Simulation summary

crystal, symmetry, system, method, remark, ionization energy [eV], expt.
HfPt2SSe5, Cm, "sheet, 1 layer", HSE06@PBE, doubtful, 5.87, -
MoSeTe, -, ultrathin sheet, HSE06@PBE, doubtful, 5.13, -
half-Heusler ScAuSn, F-43m, "(110) surface, 4.5 Å film", PBEsol, -, 4.15, -
ferroelectric LiTaO3, R3c, "(11-20) surface, 7.8 Å film", r2SCAN, -, 7.33, -
WSSe, P-3m1, "ultrathin sheet, 1-layer-thick film", r2SCAN+rVV10, doubtful, 5.98, -
Ta2O5, Cmmm, "(010) surface, 19.5 Å film", PBE0@PBE, -, 7.21, -
ordered Zr0.5Ti0.5O2(0 0 1) surface, P2/c, slab thickness = 7.6 Å, r2SCAN, -, 6.38, -
zinc-blende gallium phosphide(1 1 0) surface, F-43m, slab thickness = 11.6 Å, PBEsol, -, 5.30, ionisation energy 6.01 eV ((110) face)
zinc-blende cadmium selenide(1 1 0) surface, F-43m, slab thickness = 4.4 Å, MS2, -, 5.86, "CdSe (phase not stated): ionisation energy 6.62 eV (single crystal, (110) face, 1x1 surface)"
ordered Cd0.6Zn0.4S0.6Se0.4(11-20) surface, R3m, slab thickness = 8.1 Å, r2SCAN+D3(BJ), -, 6.13, -
InGaSe2, -, "Pb substituting for In in a sheet, 1 in 8", PBEsol+D3, doubtful, 4.64, -
B1 lead sulfide(1 1 0) surface, -, slab thickness = 8.5 Å, r2SCAN, -, 4.85, PbS (Fm-3m): ionisation energy 5 eV (photoemission threshold)
rock-salt yttrium nitride(1 1 0) surface, -, slab thickness = 3.5 Å, PBEsol, -, 2.78, -
CuInTe2, P3m1, "(11-20) surface, 6.6 Å film", RPBE, -, 4.70, -
In6TeSe2S3, Cm, "ultrathin sheet, 1-layer-thick film", PBE+D3(BJ), doubtful, 6.15, -
BAlNP, R3m, "(11-20) surface, 6.3 Å film", HSE06@PBE, -, 5.74, -
Ga2TeSe, R3m, "sheet, 3 layers", HSE06@PBE, doubtful, 4.85, -
cubic cesium hexafluoroaluminate(1 1 0) surface, -, slab thickness = 9.8 Å, PBE0@PBE, -, 8.76, -
arsenic triselenide, P21/c, "ultrathin sheet, 2-layer", HSE06, -, 5.58, -
Te5Se(1 0 0) surface, C2, slab thickness = 17.6 Å, HSE06, -, 5.29, -
ordered GeS0.5Se0.5, Pmc21, "ultrathin sheet, 2-layer", PBE, doubtful, 4.58, "GeS0.5Se0.5 (alloy, Pnma): ionisation energy 5.6 eV (XPS)"
PbFCl-type lanthanum oxychloride(1 0 0) surface, -, slab thickness = 6.2 Å, r2SCAN, -, 5.60, -
ordered Sn0.5Ge0.5Se2, P2/m, "ultrathin sheet, 1-layer-thick film", LDA, -, 5.89, -
SrTaNO2(0 1 0) surface, Pmc21, slab thickness = 17.2 Å, PBE, -, 5.58, -
Zn3STe2(0 1 0) surface, Cm, slab thickness = 18.9 Å, PBE, -, 5.12, -
WS2, -, sheet, HSE06, -, 6.12, -
Pb2MgSeTe2(1 1 0) surface, I4mm, slab thickness = 6.3 Å, PBE, -, 4.59, -
ordered AgI0.5Br0.5(1 0 0) surface, P4/nmm, slab thickness = 8.6 Å, PBE, -, 5.73, -
ordered Cd0.5Hg0.5S(1 0 0) surface, Pmn21, slab thickness = 6.3 Å, r2SCAN, -, 6.15, -
Bi4Sb2STe8, C2/m, "ultrathin sheet, 2-layer", rVV10, -, 5.19, -
ordered Sn0.5Ge0.5S0.5Te0.5(0 1 0) surface, Cm, slab thickness = 8.4 Å, BLYP, -, 4.52, -
Mo2WSeS5, -, ultrathin sheet, PBEsol, doubtful, 5.62, -